Computed values

SCAN+rVV10 gives In$_{4}$PNSb$_{2}$ [Amm2] a heat of formation of 0.05 eV per atom.

GGA-PBEsol predicts that MoGaSb [I4mm] (on the lattice of MoAlSb) has a ρ$_{0λ}$ within the basal plane of 72.33 10⁻¹⁶ Ω m² and a ρ × λ parallel to the c axis of 47.54 10⁻¹⁶ Ω m².

HSE predicts that ScTiCuGa [P4mm] (remark: without LO-TO splitting) has a highest Γ-point phonon frequency of 252 cm⁻¹.

r²SCAN+D3(BJ) gives RbLiGeF$_{6}$ [P312] a mean electronic dielectric constant ε$_{∞}$ of 1.866, a directionally averaged long-wavelength refractive index of 1.366 and a birefringence (n$_{e}$ − n$_{o}$) of -0.004.

vdW-DF2 predicts that Mg$_{3}$BN$_{3}$ [P6$_{3}$/mmc] (+1% biaxial strain in the (11-20) plane) has a volume of 13.0 Å^3/atom. Measurements on unstrained Mg3BN3 (P63/mmc) find a volume of 12.46 Å³/atom (diffraction).

HSE predicts that HfAgZn2 [Fm-3m] has a computed band gap of 0.00 eV.

HSE predicts that CaZnGa$_{2}$Si [Imm2] has a near-Fermi-level density of states (DOS, window half-width ≈ 0.2 eV) of 0.200 states/eV per atom.

HSE gives LaCo$_{2}$As$_{2}$ [Fmmm] a magnetization M of 0.76 μB per atom. In experiments on LaCo2As2 (I4/mmm), the saturation moment per atom is 0.2 μB (single crystal, 2 K, magnetization against field).

r²SCAN gives CaAgZnSi$_{2}$ [I-4m2] (-1.5% biaxial strain in the (001) plane) a perpendicular strain ε$_{⊥}$ along the (001) normal of 0.993 %.

DFT-LDA predicts that Ca$_{3}$GaN [Pm-3m] has a heat of formation of -0.76 eV per atom.

HSE gives CsBiS$_{2}$ [R3m] a conduction-band effective mass of 0.25 m_e.

MACE-MPA-0 (machine-learned potential) gives RhNiZn2 [I4/mmm] a volume of 13.1 Å^3/atom.

evGW0@PBEsol gives thortveitite-type Sc$_{2}$Ge$_{2}$O$_{7}$ a computed smallest direct gap of 6.882 eV.

r²SCAN gives Zn$_{4}$Si$_{3}$GeN$_{8}$ [P1] a Γ-point frequency of the computational cell's topmost phonon branch of 919.4 cm⁻¹ and a formation energy referenced to the Pna21 phases of ZnSiN$_{2}$ and ZnGeN$_{2}$ of 4.091 meV/atom.

r²SCAN gives RbSrMg$_{4}$ [F-43m] an EPC constant λ of 0.449 and an electronic mean free path at room temperature of 6.532 nm.

SevenNet-l3i5 (machine-learned potential) predicts that In4Al2AsPSb4 [C2] (at 2 GPa) has a volume of 30.0 Å^3/atom.

HSE06+BSE gives BaHOBr [P6$_{3}$mc] a RI at 589 nm (incl. excitons) of 1.882.

revTPSS predicts that ScInAuAl [Pmmm] (remark: doubtful) has an average electron speed at the Fermi level of 6.789 10⁵ m/s.

GGA-PBEsol gives Ti$_{2}$CuZn [Cmmm] a volume of 14.5 Å^3/atom.

MS0 gives TaCu$_{5}$Al$_{4}$ [P4/mmm] a volume of 13.1 Å^3/atom.

MACE-MPA-0 (machine-learned potential) gives IrNi2Ge4 [R-3m] a lowest optical phonon frequency at Γ (imaginary shown as negative) of 69.25 cm⁻¹.

r²SCAN gives ScAlN2 [P-4m2] a volume of 12.4 Å^3/atom.

DSH predicts that S [P3$_{2}$21] (remark: doubtful: the cells may differ in a second way, such as a distortion that only some of them made, so their differences needn't come from the stated change) has a computed band gap of 4.18 eV. Measurements on S (Fddd) find a band gap of 2.6 eV (300 K).

r²SCAN gives Y$_{2}$Ru$_{2}$Zn [Immm] (+3.6% shear strain between [010] and [100]) a near-Fermi-level density of states (DOS, window half-width ≈ 0.2 eV) of 0.808 states/eV per atom, an E$_{strain}$ of 3.458 meV/atom and a shear stress τ of 1.585 GPa.

r²SCAN gives HgZnSeTe [I2$_{1}$2$_{1}$2$_{1}$] (at 8 GPa) a volume of 25.5 Å^3/atom.

GGA-PBEsol gives BaCoCuP$_{2}$ [I-4m2] a heat of formation of -0.69 eV per atom.

r²SCAN predicts that Mg$_{3}$Zn$_{3}$SeTe$_{5}$ [P3m1] has a lowest optical phonon frequency at Γ (imaginary shown as negative) of 22.99 cm⁻¹, a lattice thermal conductivity at room temperature, averaged over x, y and z of 4.412 W/(m K), a κ$_{ph}$(300 K) perpendicular to the c axis of 4.847 W/(m K) and a direction-averaged lattice contribution to the thermal conductivity at room temperature with every element isotopically pure of 4.521 W/(m K).

PET-OMAD-S (machine-learned potential) gives Sn5SSe3Te [I4mm] (remark: without LO-TO splitting) a highest Γ-point phonon frequency of 184 cm⁻¹.

GW (G₀W₀@HSE06) predicts that BaAg$_{2}$SnS$_{4}$ [I222] (-1.2% uniaxial strain along [010]) has a computed smallest direct gap of 2.502 eV.

r²SCAN predicts that KNa3O2 [P-4m2] has a conduction-band effective mass of 0.38 m_e.

GGA-PBEsol gives In2AlGaSe6 [P1] (remark: without LO-TO splitting) a highest Γ-point phonon frequency of 382 cm⁻¹.

GGA-PBEsol predicts that V$_{2}$Fe [P-3m1] has a lowest optical phonon frequency at Γ (imaginary shown as negative) of 240.7 cm⁻¹.